Simulation summary

Ti$_{6}$O (P$\bar{3}$1c) (biaxial ε$_{∥}$ = +2.4%, (10$\bar{1}$0) plane) was studied in GFN1-xTB (tight binding), where its energy relative to the unstrained cell equals 14.75 meV/atom and its mean in-plane stress, positive in tension equals 5.665 GPa.
hexagonal zinc telluride (P6$_{3}$mc) (biaxial ε$_{∥}$ = -1.5%, (11$\bar{2}$0) plane) was studied in CHGNet 0.3.0 (machine-learned potential), where its volume equals 29.5 Å³ per atom. In the lab, unstrained ZnTe (P63mc) shows a volume of 27.59 Å³/atom (diffraction).
Cd$_{3}$SbBr$_{3}$ (Pm$\bar{3}$m) was studied in PET-OMat-S (machine-learned potential), where its volume equals 29.9 Å³ per atom.
Within r2SCAN+rVV10, C$_{4}$Br$_{2}$F$_{6}$Te (C2/c) is found to have a volume of 17.8 Å³ per atom.